First-principles data

orthorhombic Ge2PBr in Pmn2_1, orthorhombic / LDA / m_e* 0.36 m0
trigonal AlBaSiH (11-20) surface in P3m1, trigonal, slab thickness = 6.5 Å / PBE / work function Φ 3.82 eV
monoclinic GaTe in C2/m, sheet, 1 layer / HSE06@PBE / EA 3.46 eV
monoclinic ordered GaSe0.875S0.125 in Cm, monoclinic, substitutional Ge on the Ga site (site 2 of 8), 1 in every 16 substituted / PET-OMat-S+D3(BJ) (machine-learned potential) / substitution energy 1.25 eV
orthorhombic AlNi2As (100) surface in Pmn2_1, orthorhombic, slab thickness = 7.0 Å / PBE / average nearest-neighbor distance ⟨d_NN⟩ 2.338 angstrom / film thickness t from the outermost nuclear positions 5.611 angstrom / shortest interatomic distance 2.310 angstrom
alpha-cristobalite SiO2 in P43212, (100) surface, 5.0 Å film / HSE06@PBE / calculated lowest direct band-gap energy E_dir 7.707 eV [lab value: bulk SiO2 (P42/mnm): optical gap = 8.75 eV (single crystal, 290 K, optical absorption threshold)]
CsCd4P3 in R-3m, (11-20) surface, 6.5 Å film / PBE+D3(BJ) / EA 3.46 eV
YSc5In2N8 in R3m, Si substituting for N (site 7 of 8), 1 in 24 / r2SCAN+D3(BJ)-ATM / total spin moment m_s of the cell 1 μ_B / maximum spin magnetic moment on a single atom 0.180 μ_B
orthorhombic ZrHfCo4Si4 in Cmmm, orthorhombic / PBEsol / heat of formation -0.85 eV per atom
Li2Zn2PAs in R3m, (11-20) surface, 6.2 Å film / r2SCAN / valence band maximum below the vacuum level 4.40 eV
tetragonal Ru2TaTi in P4/mmm, tetragonal / WC (remark: doubtful: it includes the strain energy of another functional's geometry) / heat of formation -0.54 eV per atom
zircon-type CrCaO4 (110) surface, slab thickness = 10.4 Å / MS2 (remark: doubtful) / EA 5.29 eV